DFT results

At the DFT-HSE06 level, In2Ga2NSb3 (space group P3m1) shows a lowest Γ-point phonon frequency excluding acoustic modes (imaginary reported as negative) of 26.81 cm⁻¹.

According to Stillinger-Weber (force field), Hg3ZnS2Te2 (space group Pmm2, No. 25) (ε_biax = +2.4% in the (001) plane) has a lowest Γ-point phonon frequency excluding acoustic modes (imaginary reported as negative) of 41.61 cm⁻¹.

According to PET-MAD-S 1.6 (machine-learned potential), Ga3BNAs3 (space group Amm2) has a lowest Γ-point phonon frequency excluding acoustic modes (imaginary reported as negative) of 79.83 cm⁻¹.

At the DFT-PBEsol level, In2Ga3P4As (space group R3m, No. 160) shows a lowest Γ-point phonon frequency excluding acoustic modes (imaginary reported as negative) of 37.38 cm⁻¹.

At the PET-OMAD-S (machine-learned potential) level, La3GaO (space group Pm-3m, No. 221) shows a lowest Γ-point phonon frequency excluding acoustic modes (imaginary reported as negative) of 43.66 cm⁻¹.

At the DFT-PBEsol level, Zr4WCr (space group P4/mmm) (on the lattice of Ta4WCr) shows a lowest Γ-point phonon frequency excluding acoustic modes (imaginary reported as negative) of 47.53 cm⁻¹.

At the DFT-r2SCAN level, dipotassium ditelluride (space group Pbam, No. 55) shows a lowest Γ-point phonon frequency excluding acoustic modes (imaginary reported as negative) of 28.55 cm⁻¹.

At the DFT-r2SCAN level, B19 TiPt (space group Pmma, No. 51) (ε_[001] = +1.5%, uniaxial) shows a lowest Γ-point phonon frequency excluding acoustic modes (imaginary reported as negative) of 68.25 cm⁻¹.

According to SevenNet-l3i5 (machine-learned potential), TaPd2 (space group Immm, No. 71) (ε_biax = -0.75% in the (100) plane) has a lowest Γ-point phonon frequency excluding acoustic modes (imaginary reported as negative) of 97.33 cm⁻¹.

According to DFT-r2SCAN, eta-AuSn4 (space group Ccce, No. 68) (ε_[100] = +0.8%, uniaxial) has a lowest Γ-point phonon frequency excluding acoustic modes (imaginary reported as negative) of 31.19 cm⁻¹.

At the PET-OMat-S (machine-learned potential) level, Cd2HgS2Te (space group P3m1, No. 156) shows a lowest Γ-point phonon frequency excluding acoustic modes (imaginary reported as negative) of 21.00 cm⁻¹, an average lattice thermal conductivity at 300 K of 1.074 W/mK, a lattice thermal conductivity κ⊥ (normal to c) at 300 K of 1.271 W/mK, a c-axis phonon thermal conductivity κph at T = 300 K of 0.680 W/mK and an average κL at 300 K (isotopically pure) of 1.081 W/mK.

According to DFT-PBEsol, Be4ZrTi (space group Immm, No. 71) (ε_biax = +1% in the (001) plane) has a lowest Γ-point phonon frequency excluding acoustic modes (imaginary reported as negative) of 81.35 cm⁻¹.

According to MACE-MPA-0 (machine-learned potential), Ag3H2F (space group Immm, No. 71) (1.5 GPa) has a lowest Γ-point phonon frequency excluding acoustic modes (imaginary reported as negative) of -53.44 cm⁻¹.

At the SevenNet-l3i5+D3(BJ) (machine-learned potential) level, AgSnCl3 (space group P1, No. 1) shows a lowest Γ-point phonon frequency excluding acoustic modes (imaginary reported as negative) of 27.95 cm⁻¹.

According to PET-OMat-S (machine-learned potential), AgPd5Al4 (space group P4/mmm, No. 123) has a lowest Γ-point phonon frequency excluding acoustic modes (imaginary reported as negative) of 54.32 cm⁻¹.

At the DFT-PBEsol level, MgYSn2 (space group P4/mmm) (+2.25% shear strain between [001] and [110]) shows a lowest Γ-point phonon frequency excluding acoustic modes (imaginary reported as negative) of 85.49 cm⁻¹.

According to DFT-PBEsol, CrAu2Pd (space group P4/mmm, No. 123) has a lowest Γ-point phonon frequency excluding acoustic modes (imaginary reported as negative) of 101.3 cm⁻¹.

At the MACE-MPA-0 (machine-learned potential) level, CdZnTe2 (space group Pmm2, No. 25) shows a lowest Γ-point phonon frequency excluding acoustic modes (imaginary reported as negative) of 26.73 cm⁻¹.

At the DFT-HSE06 level, Nb2PtPd (space group P4/mmm, No. 123) shows a lowest Γ-point phonon frequency excluding acoustic modes (imaginary reported as negative) of 101.1 cm⁻¹.

At the DFT-PBEsol level, WRu4Al3 (space group Pmmm) shows a lowest Γ-point phonon frequency excluding acoustic modes (imaginary reported as negative) of 84.81 cm⁻¹, an e-ph coupling constant of 0.280 and an electron mean free path at 300 K of 9.542 nm.

At the DFT-PBEsol level, Ca4HgO5 (space group I4/m) shows a lowest Γ-point phonon frequency excluding acoustic modes (imaginary reported as negative) of 97.54 cm⁻¹.

According to DFT-PBEsol, CaMn3O6 (space group R3, No. 146) has a lowest Γ-point phonon frequency excluding acoustic modes (imaginary reported as negative) of 177.8 cm⁻¹.

According to DFT-r2SCAN, chalcopyrite magnesium silicon phosphide has a lowest Γ-point phonon frequency excluding acoustic modes (imaginary reported as negative) of 133.2 cm⁻¹, an average lattice thermal conductivity at 300 K of 26.93 W/mK, a lattice thermal conductivity κ⊥ (normal to c) at 300 K of 26.95 W/mK, a c-axis phonon thermal conductivity κph at T = 300 K of 26.90 W/mK and an average κL at 300 K (isotopically pure) of 27.59 W/mK.

According to DFT-PBEsol, B4PAs2Sb (space group Pmm2, No. 25) has a lowest Γ-point phonon frequency excluding acoustic modes (imaginary reported as negative) of 134.0 cm⁻¹.

At the MACE-MPA-0+D3(BJ) (machine-learned potential) level, Cd3Zn4Se7 (space group R3m, No. 160) shows a lowest Γ-point phonon frequency excluding acoustic modes (imaginary reported as negative) of 17.40 cm⁻¹.

At the MACE-MPA-0 (machine-learned potential) level, ZnPb2S3 (space group Immm, No. 71) shows a lowest Γ-point phonon frequency excluding acoustic modes (imaginary reported as negative) of -142.4 cm⁻¹.

According to DFT-r2SCAN, InAlP2 (space group P-4m2, No. 115) (ε_biax = +3% in the (100) plane) has a lowest Γ-point phonon frequency excluding acoustic modes (imaginary reported as negative) of 65.53 cm⁻¹, an average high-frequency dielectric constant of 8.610 and a static refractive index n(0) averaged over directions of 2.934. Measurements on InAlP2 (alloy, F-43m) find a refractive index of 2.9251 (film, at 1735.21 nm, spectroscopic ellipsometry at 1.735 µm).

According to DFT-PBEsol, cubic calcium metasilicate perovskite (space group Pm-3m, No. 221) (ε_biax = +1.5% in the (110) plane) has a lowest Γ-point phonon frequency excluding acoustic modes (imaginary reported as negative) of 186.7 cm⁻¹, an average high-frequency dielectric constant of 3.865 and a static refractive index n(0) averaged over directions of 1.966. When unstrained CaSiO3 (phase not stated) is measured, the refractive index is 1.63 (powder).

According to HISS, ScHfMo4 (space group F-43m, No. 216) has a lowest Γ-point phonon frequency excluding acoustic modes (imaginary reported as negative) of 145.8 cm⁻¹.

At the DFT-r2SCAN level, La4AlGa3 (space group Cm, No. 8) (ε_biax = +1% in the (001) plane) shows a lowest Γ-point phonon frequency excluding acoustic modes (imaginary reported as negative) of 66.84 cm⁻¹.

At the DFT-r2SCAN level, zirconium titanate (space group Pc, No. 7) shows a lowest Γ-point phonon frequency excluding acoustic modes (imaginary reported as negative) of 139.2 cm⁻¹.

According to optPBE-vdW, Ba2NiCu (space group R3m, No. 160) has a lowest Γ-point phonon frequency excluding acoustic modes (imaginary reported as negative) of 50.20 cm⁻¹.